First-principles data

Compound	Space group	System	Functional	Remark	CBM effective mass [m_0]	experiment
ordered TiSi0.5Ge0.5N2O	P1, #1	+1% (001) biaxial strain	PBE	doubtful	2.85	-
ordered PbZr0.5Ti0.5O3	P4mm, #99	uniaxial strain ε = -0.75% along [100]	PBE	-	0.85	-
AsBaCaLuO6	P4_2/mmc, #131	-1% (001) biaxial strain	PBE	-	0.39	-
TeZn	P6_222, #180	-	AM05	-	0.06	TeZn (F-43m): electron mass 0.13 m_e
Al4As4In3P3	R3m, #160	-	r2SCAN	doubtful	0.37	-
In4BAl3N8	Cm	-	LDA	-	0.16	-
BrIn2P	P-6m2, #187	-	LDA	-	0.61	-
LaO12Sb5	R-3m, #166	biaxially strained by +1.5% in the (0001) plane, cell otherwise fixed	PBEsol	doubtful	1.39	-